At the r²SCAN level, potassium scandium niobium oxide (KScNb$_{2}$O$_{6}$) [Amm2] shows a calculated bandgap energy of 0.0 eV.

According to r²SCAN, t-Te has a C33 of 60.27 GPa, a C44 of 24.30 GPa, a VRH Poisson's ratio of 0.216, a longitudinal wave speed c$_{L}$ in a polycrystal of 2.321 km s⁻¹, a transverse sound velocity v$_{t}$ of the polycrystalline aggregate of 1.397 km s⁻¹ and an elastic-constant Debye temperature T$_{D}$ of 139.2 K. As measured, Te (P3221) has a C33 of 72 GPa, a C44 of 30.94 GPa (trigonal, single crystal, 298 K), a Poisson's ratio of 0.33 (hexagonal), a longitudinal speed of sound of 2610 m/s, a transverse speed of sound of 1.41 km/s (polycrystal, 98% dense, ultrasonic pulse-echo) and a Debye temperature of 153 K (trigonal).

According to LDA+SOC, AsCu3 [Pm-3m] has a calculated bandgap energy of 0.0 eV.

At the GGA-PBEsol level, Mo$_{2}$Co intermetallic [Fm$\bar{3}$m] (at 4 GPa) shows a density of electronic states g(E) within roughly 0.2 eV on either side of the Fermi level of 1.261 states/eV per atom.

According to r²SCAN, hafnium zirconium nitride (HfZr$_{2}$N$_{3}$) [Immm] has a heat of formation of -1.9 eV per atom.

At the GGA-PBEsol level, CaPt$_{2}$Cd intermetallic [Fm$\bar{3}$m] (remark: without LO-TO splitting) shows a highest optical phonon frequency at Γ of 236 1/cm.

At the LAK level, K2AgMnF6 [Fm-3m] (remark: doubtful: it includes the strain energy of another functional's geometry) shows a heat of formation of -2.8 eV per atom.

According to revPBE+D3, magnesium fluoride (MgF$_{2}$) [Pbcn] has a shear modulus (VRH average) of 43.18 GPa, an aggregate Young's modulus Y (VRH) of 111.3 GPa, a largest normal-mode wavenumber at the simulation cell's Brillouin-zone center of 510.0 1/cm, a VRH Poisson's ratio of 0.289, a longitudinal wave speed c$_{L}$ in a polycrystal of 6.926 km s⁻¹ and a transverse sound velocity v$_{t}$ of the polycrystalline aggregate of 3.771 km s⁻¹. As measured, MgF2 (P42/mnm) has a Young's modulus of 140 GPa (single crystal) and a Poisson's ratio of 0.27 (polycrystal, hot pressed). As measured, MgF2 (rutile, P42/mnm) has a shear modulus of 54.6 GPa (single crystal, 293 K, Hill average from single-crystal constants, ultrasonic pulse), a longitudinal speed of sound of 7.41 km/s (polycrystal, 298 K, ultrasonic pulse) and a transverse speed of sound of 4.14 km/s (polycrystal).

At the GGA-PBE level, La2GaAl2As [Imm2] (+1.6% biaxial strain in the (001) plane) shows an average volume per atom of 25 Å³/atom.

According to GGA-PBEsol, ordered Ga$_{0.875}$Al$_{0.125}$P [P3m1] has a cell parameter a of 3.835 Å, a unit-cell parameter c of 25.28 Å, a ρ of 3.935 g/cm³ and a mean nearest-neighbour distance of 2.353 Å.

At the PBE+D3(BJ) level, Mo3ReS8 [P-6m2] (ε_biax = +1.5% in the (0001) plane) (remark: doubtful) shows a density of electronic states g(E) within roughly 0.4 eV on either side of the Fermi level of 0.272 states/eV per atom and a spin polarization near E$_{F}$ of 15.56 %.

At the PET-MAD-S 1.6+D3(BJ) (machine-learned potential) level, HgCd$_{2}$SeTe$_{2}$ [Imm2] shows a heat of formation of -0.5 eV per atom.

According to GGA-PBE, strontium lanthanum tantalum oxide (Sr$_{2}$LaTaO$_{6}$) [Pmm2] (remark: doubtful) has a hole conductivity effective mass (directional harmonic mean) of 2.821 m0.

According to GGA-PBEsol, Au$_{3}$In$_{4}$Sn$_{2}$ intermetallic [P$\bar{3}$m1] has a density of electronic states g(E) within roughly 0.2 eV on either side of the Fermi level of 0.345 states/eV per atom.

At the GGA-PBEsol level, yttrium aluminum oxide (YAlO$_{3}$) [R$\bar{3}$c] (remark: doubtful) shows an energy per atom referenced to the Pm$\bar{3}$m structure of -102.4 meV/atom.

At the r²SCAN level, Co2NI [P3m1] shows a density of electronic states g(E) within roughly 0.2 eV on either side of the Fermi level of 0.904 states/eV per atom, a mean Fermi speed of 1.692 10⁵ m/s, a spin polarization near E$_{F}$ of -48.09 % and a largest single-site spin moment (m$_{max}$) of 2.292 μ_B.

At the PET-OMat-S (machine-learned potential) level, Ag$_{3}$CuPd$_{2}$Sn$_{2}$ intermetallic [Amm2] shows a shear modulus (VRH average) of 24.26 GPa, an aggregate Young's modulus Y (VRH) of 67.38 GPa, a VRH Poisson's ratio of 0.389, a longitudinal wave speed c$_{L}$ in a polycrystal of 3.663 km s⁻¹, a transverse sound velocity v$_{t}$ of the polycrystalline aggregate of 1.562 km s⁻¹ and an elastic-constant Debye temperature T$_{D}$ of 202.5 K.

According to SevenNet-0+D3(BJ) (machine-learned potential), ordered Ba$_{0.5}$Sr$_{0.5}$Hf$_{0.5}$Zr$_{0.5}$O$_{3}$ [F$\bar{4}$3m] has an energy difference ΔE with respect to the P4/nmm ordered configuration of 3.709 meV/atom.

At the SevenNet-l3i5+D3(BJ) (machine-learned potential) level, zincblende HfC (+2.4% strain along [111], no Poisson relaxation) shows a strain energy per atom of 6.573 meV/atom and a uniaxial tensile stress (negative in compression) of 5.513 GPa.

According to GGA-PBE, titanium ruthenium telluride (TiRuTe) [F$\bar{4}$3m] (lattice fixed to that of TiFeTe) has a hole conductivity effective mass (directional harmonic mean) of 0.625 m0, a shear modulus (VRH average) of 67.39 GPa, an aggregate Young's modulus Y (VRH) of 185.8 GPa, a C11 of 345.1 GPa and a C12 of 209.1 GPa.

At the GGA-PBE level, InAlAsBi [P3m1] (lattice fixed to that of InAlAsSb) shows a mean nearest-neighbour distance of 2.635 Å and an average nearest-neighbor distance at the 4-coordinate Bi site of 2.793 Å.

According to GGA-PBEsol, MnHfO3 [R-3] (remark: doubtful) has a hole conductivity effective mass (directional harmonic mean) of 4.882 m0.

According to revTPSS, AgLiTa2S6 [Cmmm] has a density of electronic states g(E) within roughly 0.2 eV on either side of the Fermi level of 0.207 states/eV per atom.

According to PET-MAD-S 1.6 (machine-learned potential), CSi$_{5}$ [Amm2] has a heat of formation of 0.3 eV per atom.